Calculations on PtNi₂Si₄ [R3̄m] with HSE06 hybrid DFT yield a theoretical band gap Eg of 0.00 eV.
With HISS, we obtain for FePb [Cmmm] a theoretical band gap Eg of 0.00 eV.
Calculations on Hf₂TiN [P6₃/mmc] with r2SCAN meta-GGA yield a theoretical band gap Eg of 0.00 eV.
With HSE06 hybrid DFT, we obtain for KNa4CuO2Se [P4/mmm] (-3% uniaxial strain along [001]) a theoretical band gap Eg of 2.92 eV.
With GGA-PBEsol, we obtain for NaMg₂InSe₃S [Cm] a theoretical band gap Eg of 2.05 eV.
Calculations on CdHgSe2 [Cm] with r2SCAN meta-GGA yield a theoretical band gap Eg of 0.18 eV.
With HSE06 hybrid DFT, we obtain for Ca5As7P [Cm] a theoretical band gap Eg of 1.43 eV.
When unstrained CeO2 (cubic, Fm-3m) is measured, the band gap is 3.2 eV. Calculations on ceria (cerium(IV) oxide) [Fm3̄m] (sheared by +1.5% between the [001] and [110] axes) with GGA-PBEsol yield a theoretical band gap Eg of 1.96 eV.
With DSH, we obtain for Rb2AcBiS4 [P2/m] (at 4 GPa) a theoretical band gap Eg of 3.17 eV.
Calculations on ordered Rb₀.₅Li₀.₅I [Cmcm] with B3PW91 yield a theoretical band gap Eg of 5.18 eV.
Calculations on TiSi₃C₄ [R3m] with HSE06 hybrid DFT yield a theoretical band gap Eg of 1.85 eV.
Calculations on ZrNbMo [Imma] with WC yield a theoretical band gap Eg of 0.00 eV.
As measured, GaTe (monoclinic layered, C2/m) has a band gap of 1.66 eV (photoluminescence). With AM05, we obtain for NaCl-type gallium(II) telluride a theoretical band gap Eg of 0.00 eV.
Calculations on Pb4SSe2Te [P4/mmm] (+1% biaxial strain in the (001) plane) with TASK yield a theoretical band gap Eg of 1.06 eV.
Calculations on CdTlF₆ [R3̄] with r2SCAN+SOC yield a theoretical band gap Eg of 0.00 eV.
Calculations on InAl2NAs2 [Imm2] (-1.5% biaxial strain in the (100) plane) with BLYP (remark: doubtful: the gap is so narrow that the bands may be crossed or inverted) yield a theoretical band gap Eg of 0.14 eV.